Computed values

| Compound | Symmetry | Method | Remark | Heat of formation [eV atom⁻¹] | expt. |
|---|---|---|---|---|---|
| KPd2O3 | R-3m, #166 | MACE-MPA-0 (machine-learned potential) | - | -0.92 | - |
| Cs2AgGaCl6 | Fm-3m, #225 | AM05 | doubtful: it includes the strain energy of another functional's geometry | -1.31 | - |
| ordered Hf0.5Zr0.5O2 | P-4m2, #115 | DFT-PBE | - | -3.45 | - |
| magnesium sulphate | Pnma, #62 | DFT-PBEsol | - | -2.08 | formation enthalpy = -1290 kJ/mol (powder, 298.15 K, HCl solution calorimetry by Ko and Daut) |
| ordered NaTa0.5Nb0.5O3 | P4/m, #83 | DFT-PBE | doubtful: it includes the strain energy of another functional's geometry | -2.59 | - |
| Ce2RuBiO6 | P4/mmm, #123 | DFT (LDA) | doubtful: it includes the strain energy of another functional's geometry | -1.92 | - |
| Mg2Cu5 | I4/mmm, #139 | PET-MAD-S 1.6 (machine-learned potential) | - | -0.02 | - |
| Fe2PtNi | I4/mmm, #139 | DFT-PBE | - | -0.20 | - |